Simulation summary

GeSSe (P2$_{1}$/m) was studied in PBE+D3(BJ), where its heat of formation equals -0.2 eV atom⁻¹.

Within revPBE, VNi$_{2}$Pb (Fm-3m) (remark: doubtful: it includes the strain energy of another functional's geometry) is found to have a heat of formation of 0.3 eV atom⁻¹.

Within GGA-PBEsol, Sr$_{4}$Al$_{2}$TaNbO$_{12}$ (I4/mmm) (remark: doubtful: it includes the strain energy of another functional's geometry) is found to have a heat of formation of -3.1 eV atom⁻¹.

Within PET-OMat-S (machine-learned potential), Mg6N2PSb (P4/mmm) is found to have a heat of formation of -0.7 eV atom⁻¹.

Within PET-OMAD-S (machine-learned potential), IrCu$_{3}$Al$_{8}$ (C222) is found to have a heat of formation of -0.3 eV atom⁻¹.

VSi (Pnma) was studied in r2SCAN meta-GGA, where its heat of formation equals -0.4 eV atom⁻¹.

Within r2SCAN meta-GGA, Ta$_{3}$Si$_{5}$ (Pmmm) is found to have a heat of formation of -0.2 eV atom⁻¹.

titanium monosulfide (P-6m2) was studied in PW91 (remark: doubtful: it includes the strain energy of another functional's geometry), where its heat of formation equals -1.5 eV atom⁻¹. Experiment gives TiS (P63/mmc) a formation enthalpy of -65 kcal/mol (298 K).

MgGeO$_{2}$ (C2/m) was studied in MACE-MPA-0 (machine-learned potential) (remark: doubtful: it includes the strain energy of another functional's geometry), where its heat of formation equals -1.8 eV atom⁻¹.

CaPdO$_{2}$ (P4/mmm) was studied in GGA-PBEsol, where its heat of formation equals -1.7 eV atom⁻¹.

Within GGA-PBE, alpha-PbO2-type germanium dioxide (remark: doubtful: it includes the strain energy of another functional's geometry) is found to have a heat of formation of -1.5 eV atom⁻¹. As measured, GeO2 (P3121) has a formation enthalpy of -550 kJ/mol (298 K, thermochemical tables).

Within GGA-PBEsol, Fe2CoPdB2 (Cm) is found to have a heat of formation of -0.2 eV atom⁻¹.

Within GGA-PBE, Pr$_{12}$Ni$_{6}$Pb (Im-3) is found to have a heat of formation of -0.3 eV atom⁻¹.

NbSn2 (Fddd) was studied in GGA-PBE, where its heat of formation equals -0.1 eV atom⁻¹.

ScInAlN3 (P3m1) (P3m1 order with 17% unlike pairs) was studied in r2SCAN meta-GGA, where its heat of formation equals -1.1 eV atom⁻¹.

SrZrSb$_{2}$ (R-3m) was studied in rev-vdW-DF2 (remark: doubtful: it includes the strain energy of another functional's geometry), where its heat of formation equals -0.8 eV atom⁻¹.

KYHf$_{2}$O$_{6}$ (P4/mmm) was studied in SevenNet-0 (machine-learned potential), where its heat of formation equals -3.2 eV atom⁻¹.

Within DFT-LDA, SnGeO$_{2}$ (Cm) (remark: doubtful: it includes the strain energy of another functional's geometry) is found to have a heat of formation of -1.3 eV atom⁻¹.

TiPtSi$_{2}$ (Pmmm) was studied in GGA-PBEsol, where its heat of formation equals -0.6 eV atom⁻¹.

ZrSn3S7Te (R3m) was studied in GGA-PBE, where its heat of formation equals -0.6 eV atom⁻¹.

Within GGA-PBE, RbCsPtI$_{6}$ (F-43m) (remark: doubtful: it includes the strain energy of another functional's geometry) is found to have a heat of formation of -0.9 eV atom⁻¹.

Ga$_{2}$BP$_{3}$ (Imm2) was studied in GGA-PBEsol, where its heat of formation equals -0.3 eV atom⁻¹.

In$_{2}$GaAlN$_{4}$ (Ama2) was studied in PET-OMat-S (machine-learned potential), where its heat of formation equals -0.4 eV atom⁻¹.

CuSnO$_{2}$ (P4mm) was studied in DFT-LDA, where its heat of formation equals -0.9 eV atom⁻¹.